Calculations on α-Ta2C [P-3m1] with r2SCAN+D4 yield an E_f of -0.70 eV atom⁻¹. When it is measured, the formation enthalpy is -210 kJ/mol (298.15 K). Calculations on C15 Cr₂Zr with r2SCAN yield an E_f of 0.12 eV atom⁻¹. Calculations on monoclinic AlCl₃ (aluminum chloride) [C2/m, #12] with r2SCAN yield an E_f of -1.77 eV atom⁻¹. Measurements on it find a formation enthalpy of -704.2 kJ/mol (298.15 K). Calculations on perovskite BaZrS3 [Pnma] with HSE06+D3 yield an E_f of -2.13 eV atom⁻¹. Calculations on orthorhombic EuGeS₄Zn [Fddd, #70] with RPBE yield an E_f of -0.90 eV atom⁻¹. With r2SCAN, corrected for spin-orbit coupling, we obtain for rhombohedral BiFeO3 [R3c] an E_f of -1.38 eV atom⁻¹. With r2SCAN+rVV10, we obtain for monoclinic CuNb₂Se₁₂Tl₃ [P2₁/c, #14] an E_f of -0.53 eV atom⁻¹. With optB86b-vdW, we obtain for CeIn3 [Pm-3m] an E_f of -0.43 eV atom⁻¹. Experiment gives it a formation enthalpy of -47.88 kcal/mol (AuCu3 type, 298 K, DTA). With PBE0, we obtain for orthorhombic LiCuVO₄ (lithium copper vanadate) [Imma, #74] an E_f of -1.95 eV atom⁻¹. With vdW-DF2, we obtain for monoclinic barium orthotitanate an E_f of -3.40 eV atom⁻¹. Experimentally, it has a formation enthalpy of -2243 kJ/mol. Calculations on trigonal BiTeI (bismuth telluroiodide) [P3m1, #156] with AM05 (remark: it relaxed far from the starting structure) yield an E_f of -0.35 eV atom⁻¹. In experiments on it, the formation enthalpy is -0.2853 eV/atom (298 K, EMF data of Aliev and Babanly 2008). Calculations on 2D layered perovskite cesium antimony iodide with rVV10 yield an E_f of -0.91 eV atom⁻¹.